Relaxed structures from a DFT study of Bi on Ge's site in GeSe (Pnma)

They can include metastable forms and reference structures, such as a clean host or a free molecule. Learned potentials proposed many of the starting structures, and made any amorphous part.

A periodic cell (BiGe23Se24, charge +1), relaxed in HSE06:
48
Lattice="0 -3.7969 -9.0978 0 -11.3908 0 -10.9665 0 -4.5489" pbc="T T T"
Se -9.289 -8.517 -11.464
Se -9.306 -12.199 -11.392
Se -9.301 -4.824 -11.4
Ge -6.797 -12.281 -10.822
Ge -6.816 -8.467 -10.831
Ge -6.804 -4.691 -10.8
Ge -1.411 -4.784 -9.655
Ge -1.434 -12.35 -9.65
Ge -1.341 -8.564 -9.593
Se -7.147 -10.384 -9.164
Se -7.18 -2.791 -9.15
Se -7.219 -6.6 -9.146
Se -3.847 -12.386 -9.039
Se -3.802 -8.589 -9.033
Se -3.83 -4.805 -9.047
Ge -9.607 -10.409 -8.574
Ge -9.648 -2.837 -8.555
Ge -9.683 -6.623 -8.521
Ge -4.145 -10.485 -7.353
Ge -4.132 -2.916 -7.369
Ge -4.132 -6.713 -7.349
Se -9.267 -12.298 -6.894
Se -9.242 -8.532 -6.874
Se -9.291 -4.713 -6.877
Se -1.672 -10.471 -6.762
Se -1.659 -6.669 -6.761
Se -1.646 -2.873 -6.741
Ge -6.785 -12.302 -6.294
Ge -6.758 -8.453 -6.285
Ge -6.802 -4.683 -6.285
Ge -1.332 -12.34 -5.066
Ge -1.324 -8.569 -5.089
Ge -1.316 -4.784 -5.078
Se -7.094 -10.387 -4.62
Se -7.135 -6.58 -4.602
Se -7.152 -2.799 -4.609
Se -3.794 -12.402 -4.508
Se -3.794 -8.585 -4.514
Se -3.778 -4.79 -4.501
Bi -9.78 -10.415 -4.074
Ge -9.611 -6.572 -4.061
Ge -9.621 -2.876 -4.061
Ge -4.161 -10.501 -2.857
Ge -4.15 -6.699 -2.844
Ge -4.142 -2.911 -2.825
Se -1.704 -10.468 -2.222
Se -1.676 -6.666 -2.189
Se -1.666 -2.885 -2.197

A periodic cell (BiGe23Se24, net moment 1 μB), relaxed in HSE06:
48
Lattice="0 -3.7969 -9.0978 0 -11.3908 0 -10.9665 0 -4.5489" pbc="T T T"
Se -9.297 -8.47 -11.452
Se -9.327 -4.752 -11.455
Se -9.343 -12.17 -11.3
Ge -6.844 -12.25 -10.819
Ge -6.823 -8.455 -10.815
Ge -6.833 -4.671 -10.841
Ge -1.466 -12.392 -9.669
Ge -1.344 -8.574 -9.648
Ge -1.409 -4.814 -9.643
Se -7.215 -6.567 -9.154
Se -7.186 -2.79 -9.164
Se -7.116 -10.351 -9.121
Se -3.803 -8.612 -9.054
Se -3.88 -4.818 -9.065
Se -3.875 -12.412 -9.047
Ge -9.592 -10.401 -8.588
Ge -9.661 -2.818 -8.576
Ge -9.668 -6.62 -8.512
Ge -4.142 -10.503 -7.359
Ge -4.142 -6.724 -7.372
Ge -4.173 -2.951 -7.371
Se -9.256 -12.286 -6.903
Se -9.219 -8.515 -6.853
Se -9.303 -4.697 -6.883
Se -1.657 -10.501 -6.774
Se -1.656 -6.691 -6.801
Se -1.659 -2.888 -6.771
Ge -6.749 -12.291 -6.313
Ge -6.731 -8.476 -6.251
Ge -6.82 -4.694 -6.258
Ge -1.321 -12.373 -5.072
Ge -1.308 -8.587 -5.122
Ge -1.313 -4.798 -5.109
Se -3.816 -12.414 -4.556
Se -7.071 -10.412 -4.631
Se -7.131 -6.584 -4.555
Se -3.798 -4.823 -4.56
Se -7.15 -2.783 -4.614
Se -3.785 -8.613 -4.54
Bi -9.864 -10.361 -4.175
Ge -9.625 -2.828 -4.064
Ge -9.609 -6.588 -3.993
Ge -4.209 -10.53 -2.885
Ge -4.162 -6.722 -2.886
Ge -4.165 -2.934 -2.882
Se -1.692 -2.912 -2.258
Se -1.729 -10.511 -2.221
Se -1.681 -6.705 -2.214

A periodic cell (BiGe23Se24, charge -1), relaxed in HSE06:
48
Lattice="0 -3.7969 -9.0978 0 -11.3908 0 -10.9665 0 -4.5489" pbc="T T T"
Ge -9.662 -6.247 -13.034
Ge -9.665 -10.454 -12.882
Se -9.278 -12.424 -11.412
Se -9.293 -8.534 -11.252
Se -9.314 -4.842 -10.934
Ge -6.862 -12.322 -10.843
Ge -6.822 -8.5 -10.827
Ge -6.825 -4.749 -10.692
Ge -1.537 -4.739 -9.707
Ge -1.277 -8.554 -9.602
Se -6.992 -10.406 -9.154
Se -7.057 -2.802 -9.064
Se -3.727 -12.37 -9.017
Se -3.754 -8.579 -9.002
Se -7.011 -6.69 -9.038
Se -3.89 -4.783 -9.004
Ge -9.479 -10.305 -8.841
Ge -9.534 -6.629 -8.772
Ge -9.545 -2.9 -8.658
Ge -4.123 -10.499 -7.353
Ge -4.154 -6.733 -7.303
Ge -4.12 -2.847 -7.321
Se -9.088 -12.222 -7.08
Se -9.34 -4.754 -6.959
Se -9.334 -8.594 -6.934
Se -1.658 -10.461 -6.686
Se -1.683 -6.648 -6.689
Se -1.655 -2.869 -6.71
Ge -6.624 -12.327 -6.269
Ge -6.92 -8.496 -6.277
Ge -6.941 -4.69 -6.211
Ge -1.32 -12.359 -5.021
Ge -1.336 -8.548 -5.009
Ge -1.372 -4.752 -5.014
Bi -9.723 -11.044 -4.633
Se -7.042 -10.457 -4.627
Se -7.25 -6.613 -4.563
Se -7.22 -2.74 -4.565
Se -3.837 -12.389 -4.517
Se -3.833 -8.544 -4.519
Se -3.855 -4.787 -4.506
Ge -4.248 -10.465 -2.876
Ge -4.207 -6.687 -2.808
Ge -4.224 -2.9 -2.834
Se -1.781 -10.448 -2.26
Se -1.726 -6.64 -2.188
Se -1.73 -2.857 -2.19
Ge -1.251 -8.551 -0.577

A periodic cell (BiGe23Se24, charge -2, net moment 1 μB), relaxed in HSE06:
48
Lattice="0 -3.7969 -9.0978 0 -11.3908 0 -10.9665 0 -4.5489" pbc="T T T"
Ge -9.716 -6.35 -12.932
Ge -9.661 -10.455 -12.839
Se -9.193 -12.349 -11.292
Se -9.276 -8.485 -11.251
Se -9.299 -4.846 -10.902
Ge -6.76 -12.271 -10.756
Ge -6.786 -8.471 -10.74
Ge -6.773 -4.746 -10.66
Se -3.904 -4.771 -9.052
Se -3.507 -12.383 -9.035
Se -7.022 -10.353 -9.047
Se -3.758 -8.614 -9.032
Se -7.042 -6.652 -8.974
Se -7.061 -2.785 -9.043
Ge -9.531 -10.391 -8.8
Ge -9.594 -6.535 -8.784
Ge -9.585 -2.807 -8.716
Ge -4.057 -10.595 -7.404
Ge -4.136 -6.719 -7.364
Ge -4.103 -2.783 -7.387
Se -9.211 -12.228 -7.011
Se -9.406 -4.675 -6.989
Se -9.378 -8.566 -6.921
Se -1.608 -10.449 -6.657
Se -1.686 -6.656 -6.702
Se -1.648 -2.903 -6.716
Ge -6.708 -12.263 -6.304
Ge -6.991 -4.642 -6.262
Ge -6.921 -8.466 -6.215
Ge -1.359 -12.378 -5.009
Ge -1.394 -8.538 -4.99
Ge -1.457 -4.77 -4.97
Se -3.894 -12.365 -4.573
Se -7.113 -10.411 -4.625
Se -7.286 -6.557 -4.561
Se -3.965 -4.779 -4.598
Se -7.282 -2.714 -4.594
Bi -9.886 -10.985 -4.453
Se -3.891 -8.547 -4.53
Ge -4.227 -10.452 -2.874
Ge -4.3 -2.891 -2.926
Ge -4.181 -6.659 -2.822
Se -1.709 -10.494 -2.371
Se -1.714 -6.605 -2.333
Se -1.805 -2.87 -2.305
Ge -0.575 -8.68 -0.817
Ge -1.532 -0.954 -0.712
Ge -1.329 -4.784 -0.649

A periodic cell (BiGe23Se24, charge -3), relaxed in HSE06 with forces of up to 0.13 eV/Å left:
48
Lattice="0 -3.7969 -9.0978 0 -11.3908 0 -10.9665 0 -4.5489" pbc="T T T"
Ge -9.777 -6.28 -12.926
Ge -9.638 -10.469 -12.814
Se -9.286 -8.45 -11.27
Se -9.122 -12.279 -11.165
Se -9.325 -4.843 -10.845
Ge -6.681 -12.24 -10.681
Ge -6.803 -8.461 -10.712
Ge -6.773 -4.744 -10.651
Se -3.762 -8.634 -9.065
Se -3.9 -4.791 -9.104
Se -3.564 -12.393 -9.045
Se -7.007 -10.314 -8.972
Se -7.059 -6.63 -8.952
Se -7.059 -2.785 -9.016
Ge -9.531 -10.405 -8.751
Ge -9.618 -6.522 -8.78
Ge -9.605 -2.737 -8.723
Ge -4.067 -10.611 -7.411
Ge -4.138 -6.719 -7.414
Ge -4.118 -2.818 -7.412
Se -9.254 -12.222 -6.962
Se -9.439 -4.645 -7.003
Se -9.327 -8.548 -6.879
Se -1.65 -2.925 -6.757
Se -1.603 -10.478 -6.665
Se -1.697 -6.685 -6.721
Ge -6.743 -12.256 -6.327
Ge -7.031 -4.623 -6.26
Ge -6.861 -8.462 -6.19
Ge -1.368 -12.408 -5.007
Ge -1.393 -8.567 -5.004
Ge -1.477 -4.787 -4.98
Se -4 -4.799 -4.678
Se -3.921 -12.396 -4.628
Se -7.051 -10.409 -4.626
Se -7.337 -2.695 -4.6
Se -3.888 -8.586 -4.525
Se -7.269 -6.543 -4.535
Bi -9.861 -10.849 -4.296
Ge -4.315 -2.917 -2.978
Ge -4.215 -10.512 -2.878
Ge -4.179 -6.652 -2.868
Se -1.7 -10.526 -2.377
Se -1.735 -6.61 -2.401
Se -1.835 -2.892 -2.379
Ge -0.435 -8.746 -0.817
Ge -1.348 -4.795 -0.731
Ge -1.457 -0.977 -0.717

A periodic cell (BiGe23Se24, charge +1), relaxed in DD-RSH-CAM:
48
Lattice="0 -3.7969 -9.0978 0 -11.3908 0 -10.9665 0 -4.5489" pbc="T T T"
Se -9.29 -8.517 -11.462
Se -9.304 -12.198 -11.388
Se -9.3 -4.825 -11.396
Ge -6.786 -12.28 -10.822
Ge -6.807 -8.466 -10.831
Ge -6.794 -4.69 -10.801
Ge -1.405 -4.785 -9.656
Ge -1.428 -12.347 -9.649
Ge -1.328 -8.565 -9.591
Se -7.146 -10.382 -9.16
Se -7.219 -6.598 -9.143
Se -7.18 -2.79 -9.146
Se -3.85 -12.386 -9.042
Se -3.801 -8.589 -9.037
Se -3.832 -4.807 -9.05
Ge -9.617 -10.41 -8.577
Ge -9.658 -2.837 -8.557
Ge -9.694 -6.624 -8.522
Ge -4.156 -10.485 -7.352
Ge -4.144 -2.917 -7.368
Ge -4.142 -6.715 -7.348
Se -9.266 -12.297 -6.892
Se -9.242 -8.534 -6.873
Se -9.292 -4.713 -6.875
Se -1.672 -10.471 -6.764
Se -1.658 -6.668 -6.764
Se -1.647 -2.872 -6.743
Ge -6.774 -12.3 -6.293
Ge -6.747 -8.453 -6.285
Ge -6.793 -4.682 -6.285
Ge -1.32 -12.339 -5.064
Ge -1.312 -8.568 -5.089
Ge -1.303 -4.783 -5.078
Se -7.091 -10.386 -4.615
Se -7.135 -6.58 -4.598
Se -7.152 -2.799 -4.606
Se -3.792 -12.403 -4.511
Se -3.792 -8.586 -4.517
Se -3.777 -4.791 -4.505
Bi -9.793 -10.416 -4.076
Ge -9.62 -6.574 -4.06
Ge -9.631 -2.874 -4.061
Ge -4.172 -10.502 -2.857
Ge -4.161 -6.7 -2.845
Ge -4.152 -2.912 -2.824
Se -1.704 -10.467 -2.225
Se -1.676 -6.665 -2.192
Se -1.665 -2.886 -2.2

A periodic cell (BiGe23Se24, charge -1), relaxed in DD-RSH-CAM:
48
Lattice="0 -3.7969 -9.0978 0 -11.3908 0 -10.9665 0 -4.5489" pbc="T T T"
Ge -9.672 -6.259 -13.037
Ge -9.677 -10.455 -12.884
Se -9.278 -12.425 -11.409
Se -9.295 -8.532 -11.249
Se -9.314 -4.841 -10.936
Ge -6.851 -12.321 -10.845
Ge -6.812 -8.499 -10.827
Ge -6.814 -4.746 -10.691
Ge -1.539 -4.74 -9.71
Ge -1.264 -8.554 -9.598
Se -6.991 -10.406 -9.151
Se -7.055 -2.8 -9.059
Se -3.726 -12.371 -9.023
Se -3.752 -8.577 -9.006
Se -7.012 -6.69 -9.036
Se -3.896 -4.785 -9.005
Ge -9.487 -10.307 -8.845
Ge -9.543 -6.629 -8.777
Ge -9.554 -2.903 -8.664
Ge -4.13 -10.5 -7.355
Ge -4.167 -6.736 -7.298
Ge -4.131 -2.847 -7.319
Se -9.086 -12.225 -7.078
Se -9.34 -4.756 -6.959
Se -9.335 -8.595 -6.933
Se -1.657 -10.46 -6.687
Se -1.685 -6.649 -6.693
Se -1.657 -2.868 -6.711
Ge -6.611 -12.324 -6.266
Ge -6.912 -8.493 -6.277
Ge -6.932 -4.692 -6.211
Ge -1.311 -12.358 -5.017
Ge -1.327 -8.546 -5.006
Ge -1.363 -4.752 -5.014
Bi -9.727 -11.03 -4.627
Se -7.03 -10.452 -4.623
Se -7.252 -6.613 -4.557
Se -7.219 -2.742 -4.561
Se -3.838 -12.39 -4.521
Se -3.834 -8.545 -4.523
Se -3.855 -4.787 -4.51
Ge -4.258 -10.466 -2.875
Ge -4.217 -6.688 -2.808
Ge -4.234 -2.9 -2.832
Se -1.782 -10.445 -2.263
Se -1.729 -6.639 -2.189
Se -1.728 -2.86 -2.193
Ge -1.24 -8.549 -0.575

A periodic cell (BiGe23Se24, charge -2, net moment 1 μB), relaxed in DD-RSH-CAM:
48
Lattice="0 -3.7969 -9.0978 0 -11.3908 0 -10.9665 0 -4.5489" pbc="T T T"
Ge -9.723 -6.364 -12.933
Ge -9.676 -10.457 -12.84
Se -9.191 -12.357 -11.295
Se -9.278 -8.485 -11.244
Se -9.298 -4.841 -10.902
Ge -6.746 -12.274 -10.757
Ge -6.774 -8.47 -10.739
Ge -6.759 -4.741 -10.659
Se -3.905 -4.773 -9.059
Se -3.516 -12.382 -9.037
Se -7.02 -10.356 -9.046
Se -3.76 -8.614 -9.036
Se -7.042 -6.649 -8.972
Se -7.057 -2.783 -9.034
Ge -9.538 -10.393 -8.804
Ge -9.603 -6.534 -8.786
Ge -9.595 -2.81 -8.719
Ge -4.065 -10.594 -7.403
Ge -4.147 -6.721 -7.361
Ge -4.112 -2.787 -7.384
Se -9.209 -12.227 -7.004
Se -9.409 -4.676 -6.986
Se -9.374 -8.567 -6.923
Se -1.606 -10.451 -6.659
Se -1.688 -6.657 -6.706
Se -1.647 -2.902 -6.717
Ge -6.691 -12.26 -6.304
Ge -6.983 -4.643 -6.265
Ge -6.907 -8.462 -6.215
Ge -1.348 -12.378 -5.005
Ge -1.385 -8.538 -4.988
Ge -1.453 -4.771 -4.968
Se -3.896 -12.366 -4.575
Se -7.097 -10.407 -4.618
Se -7.29 -6.557 -4.557
Se -3.972 -4.781 -4.606
Se -7.279 -2.716 -4.593
Bi -9.875 -10.986 -4.452
Se -3.893 -8.546 -4.535
Ge -4.24 -10.452 -2.873
Ge -4.316 -2.894 -2.926
Ge -4.196 -6.659 -2.822
Se -1.714 -10.488 -2.374
Se -1.718 -6.607 -2.331
Se -1.806 -2.87 -2.305
Ge -0.576 -8.661 -0.818
Ge -1.53 -0.951 -0.717
Ge -1.318 -4.782 -0.644

A periodic cell (BiGe23Se24, charge -3), relaxed in DD-RSH-CAM with forces of up to 0.12 eV/Å left:
48
Lattice="0 -3.7969 -9.0978 0 -11.3908 0 -10.9665 0 -4.5489" pbc="T T T"
Ge -9.783 -6.298 -12.925
Ge -9.651 -10.473 -12.817
Se -9.29 -8.45 -11.265
Se -9.12 -12.293 -11.173
Se -9.322 -4.832 -10.847
Ge -6.665 -12.245 -10.684
Ge -6.792 -8.461 -10.712
Ge -6.754 -4.74 -10.65
Se -3.765 -8.638 -9.068
Se -3.899 -4.795 -9.114
Se -3.571 -12.392 -9.047
Se -7.005 -10.319 -8.971
Se -7.059 -6.628 -8.951
Se -7.054 -2.783 -9.008
Ge -9.538 -10.406 -8.754
Ge -9.626 -6.521 -8.784
Ge -9.613 -2.74 -8.725
Ge -4.074 -10.61 -7.407
Ge -4.148 -6.721 -7.411
Ge -4.126 -2.825 -7.409
Se -9.256 -12.217 -6.953
Se -9.445 -4.647 -6.999
Se -9.323 -8.544 -6.882
Se -1.65 -2.927 -6.757
Se -1.597 -10.482 -6.668
Se -1.698 -6.686 -6.726
Ge -6.729 -12.251 -6.327
Ge -7.024 -4.624 -6.268
Ge -6.847 -8.457 -6.188
Ge -1.358 -12.41 -5.002
Ge -1.383 -8.568 -5.002
Ge -1.473 -4.79 -4.979
Se -4.009 -4.802 -4.687
Se -3.924 -12.397 -4.628
Se -7.041 -10.403 -4.613
Se -7.335 -2.699 -4.603
Se -3.889 -8.586 -4.528
Se -7.272 -6.54 -4.532
Bi -9.849 -10.848 -4.299
Ge -4.333 -2.921 -2.975
Ge -4.226 -10.513 -2.874
Ge -4.194 -6.652 -2.869
Se -1.7 -10.52 -2.378
Se -1.738 -6.616 -2.397
Se -1.838 -2.89 -2.376
Ge -0.446 -8.711 -0.821
Ge -1.337 -4.791 -0.724
Ge -1.454 -0.977 -0.722

A periodic cell (BiGe23Se24, net moment 1 μB), relaxed in HSE06:
48
Lattice="0 -3.7969 -9.0978 0 -11.3908 0 -10.9665 0 -4.5489" pbc="T T T"
Ge -9.659 -6.584 -12.984
Se -9.324 -12.278 -11.442
Se -9.256 -8.544 -11.417
Se -9.326 -4.86 -11.146
Ge -6.838 -12.311 -10.842
Ge -6.769 -8.516 -10.826
Ge -6.841 -4.727 -10.774
Ge -1.434 -4.776 -9.657
Ge -1.345 -8.551 -9.64
Se -7.141 -10.42 -9.166
Se -3.83 -12.365 -9.059
Se -7.062 -6.653 -9.106
Se -7.146 -2.795 -9.128
Se -3.801 -8.578 -9.04
Se -3.853 -4.785 -9.045
Ge -9.552 -6.608 -8.768
Ge -9.6 -10.377 -8.569
Ge -9.615 -2.846 -8.604
Ge -4.152 -10.483 -7.371
Ge -4.15 -6.704 -7.356
Ge -4.153 -2.883 -7.372
Se -9.315 -4.753 -6.982
Se -9.275 -12.293 -6.9
Se -9.276 -8.515 -6.883
Se -1.678 -10.448 -6.762
Se -1.668 -6.661 -6.761
Se -1.672 -2.853 -6.768
Ge -6.805 -12.311 -6.283
Ge -6.82 -8.485 -6.309
Ge -6.879 -4.674 -6.283
Ge -1.334 -12.33 -5.085
Ge -1.339 -8.555 -5.075
Ge -1.307 -4.753 -5.101
Se -7.095 -10.401 -4.617
Se -7.159 -6.599 -4.619
Se -7.208 -2.792 -4.585
Se -3.806 -12.385 -4.525
Se -3.817 -8.576 -4.534
Se -3.782 -4.775 -4.542
Bi -9.785 -10.438 -4.268
Ge -9.612 -6.607 -4.036
Ge -4.188 -10.487 -2.866
Ge -4.178 -6.677 -2.875
Ge -4.178 -2.905 -2.861
Se -1.72 -10.46 -2.236
Se -1.715 -6.639 -2.239
Se -1.704 -2.859 -2.221
Ge -1.398 -8.523 -0.589

A periodic cell (BiGe23Se24, net moment 1 μB), relaxed in DD-RSH-CAM:
48
Lattice="0 -3.7969 -9.0978 0 -11.3908 0 -10.9665 0 -4.5489" pbc="T T T"
Se -9.281 -8.485 -11.454
Se -9.306 -4.776 -11.448
Se -9.345 -12.174 -11.312
Ge -6.836 -12.251 -10.831
Ge -6.796 -8.472 -10.815
Ge -6.789 -4.675 -10.844
Ge -1.442 -12.365 -9.663
Ge -1.349 -8.556 -9.637
Ge -1.397 -4.799 -9.638
Se -7.186 -6.573 -9.152
Se -7.184 -2.797 -9.175
Se -7.136 -10.36 -9.121
Se -3.877 -4.804 -9.065
Se -3.859 -12.391 -9.04
Se -3.811 -8.597 -9.05
Ge -9.626 -10.417 -8.578
Ge -9.667 -2.833 -8.593
Ge -9.65 -6.634 -8.532
Ge -4.16 -6.706 -7.365
Ge -4.176 -2.932 -7.366
Ge -4.155 -10.491 -7.348
Se -9.264 -12.304 -6.898
Se -9.223 -8.519 -6.855
Se -9.287 -4.71 -6.901
Se -1.658 -10.479 -6.76
Se -1.666 -6.666 -6.797
Se -1.658 -2.872 -6.757
Ge -6.743 -12.291 -6.327
Ge -6.725 -8.486 -6.262
Ge -6.8 -4.703 -6.269
Ge -1.304 -12.342 -5.053
Ge -1.305 -8.561 -5.11
Ge -1.31 -4.779 -5.088
Se -7.073 -10.408 -4.633
Se -7.139 -6.592 -4.562
Se -3.807 -4.801 -4.559
Se -7.146 -2.791 -4.628
Se -3.805 -12.4 -4.548
Se -3.786 -8.596 -4.53
Bi -9.876 -10.381 -4.147
Ge -9.623 -2.842 -4.071
Ge -9.628 -6.584 -4.012
Ge -4.223 -10.519 -2.874
Ge -4.181 -6.701 -2.884
Ge -4.183 -2.917 -2.871
Se -1.699 -2.892 -2.256
Se -1.728 -10.492 -2.216
Se -1.691 -6.683 -2.216
